Calculated properties

Co2Al2S5 [I-4m2] by r2SCAN+rVV10 → density ρ 3.53 g/cm³, signed distance to the hull of all other phases (positive above) 33 meV per atom, energy of cohesion 4.55 eV per atom
InSbSe₅Si [P1̄] by r2SCAN+rVV10 → average volume per atom 27.7 Å³ per atom
lithium metaborate [Cc] by r2SCAN → ΔEf -2.56 eV per atom [observed: LiBO2 (P21/c): formation enthalpy = -246 kcal/mol (polycrystal, 298 K, solution calorimetry)]
Ag₃NbNiO₅ [P2₁] by r2SCAN+U → ΔEf -1.40 eV per atom
CuMn₂O₅Sr [Pnma] by r2SCAN+U → average volume per atom 11.6 Å³ per atom
Co₆Sb₇Sc₂V₅ [I4̄m2] by PBEsol → bulk elastic modulus 140 GPa
GaMo3O6 [R-3], no spin by r2SCAN → density ρ 6.13 g/cm³, energy of cohesion 5.55 eV per atom
Al₃Fe₂Zn [I4₁22] by r2SCAN → largest local moment 2.02 Bohr magnetons, magnetisation μ0M 0.00 T, magnitude of the spin polarisation of the Fermi-level density of states 0.00 %, energy of the lowest non-ferromagnetic order relative to the ferromagnetic state -46 meV per magnetic atom
AlCdSbSe [Pmn2₁] by HSE06 → theoretical band gap 1.48 eV
CuMn₃Po₄ (1 1 1) [I4̄2m], no spin by r2SCAN → γ_surf 0.30 J m⁻²
Al₃GaTe₆ [Pnma], no spin by r2SCAN+rVV10 → ΔEf -0.45 eV per atom
Ir2Si3 [Pbcn] by r2SCAN → average volume per atom 15.7 Å³ per atom
Ca₄ZrSi₄O₁₄·5H₂O [P1] by HSE06 → theoretical band gap 5.91 eV
Ta [P6/mmm] by r2SCAN → average volume per atom 18.7 Å³ per atom [observed: Ta (P-421m): volume = 18.41 Å³/atom (diffraction)]
B₄MgMn₂ [Immm] by r2SCAN → modulus of rigidity (G) 174 GPa, Young's modulus 390 GPa
Cu3Au-type Pt₃Zr (2 1 1) by r2SCAN → work function Φ 4.74 eV
germanium carbide [P2₁/m] by r2SCAN+rVV10 → net magnetization 0.00 μ_B/atom
MgNb₂S₆Ta [P6₃22], no spin by r2SCAN+rVV10 → ΔEf -1.43 eV per atom
Mn₄N₃ [Pm3̄m] by r2SCAN → density ρ 6.13 g/cm³, signed distance to the hull of all other phases (positive above) 55 meV per atom, energy of cohesion 4.43 eV per atom, electronic DOS g(EF) 0.36 per eV per atom
Be₄CoNi₃ [Im3̄m] by r2SCAN → bulk elastic modulus 205 GPa
FeB-type MnB [Pnma] by r2SCAN → net magnetization 1.04 μ_B/atom [observed: saturation moment per atom = 0.96 μB (extrapolated to 0 K)]
CoInO₅Te [P2₁/c] by r2SCAN+U+rVV10 → density ρ 6.72 g/cm³, signed distance to the hull of all other phases (positive above) 73 meV per atom
BaCu₂O₂ [I4₁/amd] by r2SCANh → net magnetization 0.00 μ_B/atom
CaNiO₄Sc [P2₁] by r2SCAN+U → ΔEf -2.64 eV per atom